Simulation summary

trigonal InGa₄AlSb₆ (P3m1, No. 156), neutral antimony vacancy (site 1 of 6), supercell of 36 atoms / r²SCAN / mean radial displacement of the defect's first coordination shell (positive outward) -0.067 angstrom / largest atomic shift in the host crystal 0.833 angstrom
trigonal hafnia (P3̄m1, No. 164) / DFT-LDA / theoretical Eg^dir 4.881 eV [experiment: HfO2 (monoclinic, P21/c): smallest direct gap 5.61 eV (powder, 300 K, diffuse reflectance)]
Y2ScGaN4 (R-3m), Al substituting for Y, 1 in 8 / GGA-PBEsol / substitution energy 1.6 eV
YB2, (11-20) film, about 10 Å thick, with Hf for the outermost Y / GGA-PBEsol / electron work function 4.2 eV
kagome iron germanide(101̄0) surface, 11.5 Å thick film / GGA-PBE / mean density of states in a window of roughly ±0.2 eV centred on EF 0.832 states/eV per atom / spin polarization around the Fermi energy -31.80 % / maximum local spin moment 1.859 μB
hexagonal TaNbC₂ (P6̄m2, No. 187) / GGA-PBEsol / cell volume per atom 11 Å³/atom
rhombohedral InCu₃O₂(0001) surface (R3̄m, No. 166), 9.7 Å thick film / GGA-PBEsol / electron work function 4.6 eV
monoclinic cuprous chromite (C2/m, No. 12), scandium-on-chromium substitution, site fraction 1/8 / GGA-PBEsol / total magnetization of the cell 3.001 μB / maximum local spin moment 2.686 μB